Computed values

Calculations on B2Ga2P5Sb (No. 160) (1.5 GPa) with r2SCAN+D4+SOC yield a theoretical electronic band gap of 0.00 eV.
With DFT-r2SCAN, we obtain for COSc4 (No. 10) a theoretical electronic band gap of 0.00 eV.
With DFT-r2SCAN, we obtain for silver tetracyanoborate (No. 215) a theoretical electronic band gap of 4.62 eV.
Calculations on alpha-dilithium oxide with r2SCAN-L yield a theoretical electronic band gap of 5.42 eV. When it is measured, the optical gap is 6.6 eV (optical absorption).
Calculations on MoSi2Ti5 (No. 115) with OFR2 yield a theoretical electronic band gap of 0.00 eV.
Calculations on InO7SbY2 (No. 40) (keeping the Y2InBiO7 lattice) with DFT-HSE06 yield a theoretical electronic band gap of 4.12 eV. Experimentally, unstrained InO7SbY2 (pyrochlore, Fd-3m) has an optical gap of 2.62 eV.
With DFT-HSE06, we obtain for AgCsMgTe2 (No. 119) a theoretical electronic band gap of 2.48 eV.
Calculations on Ga3InSTe3 (No. 156) with HSE06+D3 yield a theoretical electronic band gap of 1.30 eV.
Calculations on carborundum (No. 136) with evGW0@r2SCAN yield a theoretical electronic band gap of 3.10 eV. In the lab, SiC (6H) shows a band gap of 3.02 eV (below 5 K).
With DFT-HSE06, we obtain for diindium trioxide (No. 12) (+3% axial strain in the [100] direction) a theoretical electronic band gap of 2.25 eV. When unstrained In2O3 (bixbyite, Ia-3) is measured, the band gap is 2.9 eV (direct).
Calculations on LaO6Ra2Sb (No. 148) (-1.5% axial strain in the [11-20] direction) with DFT-HSE06 yield a theoretical electronic band gap of 5.62 eV.
With N12, we obtain for Cu3La2Si (No. 25) a theoretical electronic band gap of 0.00 eV.